{"compound": "Hf3LiN4", "space_group": "Pm-3m, #221", "method": "r2SCAN meta-GGA", "E_form [eV per atom]": -1.8}
{"compound": "PdCs2I6", "space_group": "I4/mmm, #139", "method": "HSEsol", "E_form [eV per atom]": -0.9}
{"compound": "Ga16Ag15LiSe24S8", "space_group": "P1, #1", "method": "HSE06 hybrid DFT", "E_form [eV per atom]": -0.6}
{"compound": "ordered AgAlTe0.4375Se1.5S0.0625", "space_group": "C2, #5", "method": "HSEsol", "E_form [eV per atom]": -0.7}
{"compound": "Ga3Y2Si", "space_group": "Pmm2, #25", "method": "r2SCAN meta-GGA", "E_form [eV per atom]": -0.8}
{"compound": "fluorite CdF2", "space_group": "Fm-3m", "method": "r2SCAN+rVV10", "E_form [eV per atom]": -2.5, "experimental value": "formation enthalpy -700.4 kJ/mol, or -2.42 eV/atom (C1 (fluorite), 298.15 K)"}
{"compound": "Ru2O5", "space_group": "C2/c", "method": "r2SCAN meta-GGA", "E_form [eV per atom]": -1.0}
{"compound": "Th2SbN2", "space_group": "I4/mmm, #139", "method": "r2SCAN meta-GGA", "E_form [eV per atom]": -1.8}
{"compound": "chalcopyrite SnBeAs2", "method": "r2SCAN+rVV10", "E_form [eV per atom]": -0.3}
{"compound": "CsCl-type ZnSc", "method": "DFT (PBEsol)", "E_form [eV per atom]": -0.4, "experimental value": "formation enthalpy -83 kJ/mol, or -0.4301 eV/atom (298 K, high-temperature direct synthesis calorimetry)"}
{"compound": "SnRhLa", "space_group": "P-62m, #189", "method": "r2SCAN meta-GGA", "E_form [eV per atom]": -0.9}
{"compound": "2H-ScCuO2", "space_group": "P63/mmc, #194", "method": "r2SCAN meta-GGA", "E_form [eV per atom]": -2.6}
{"compound": "ordered HgTe0.5S0.5", "space_group": "I-42d, #122", "method": "r2SCAN+rVV10", "E_form [eV per atom]": -0.2}
{"compound": "BiOS", "space_group": "Cmce, #64", "method": "optB86b-vdW", "E_form [eV per atom]": -0.9}
{"compound": "InZnAgSe3", "space_group": "C2221, #20", "method": "r2SCAN+rVV10", "E_form [eV per atom]": -0.6}
{"compound": "HgSO4", "space_group": "Pmn21, #31", "method": "HSE06 hybrid DFT", "E_form [eV per atom]": -1.1, "experimental value": "formation enthalpy -708 kJ/mol, or -1.223 eV/atom (298 K)"}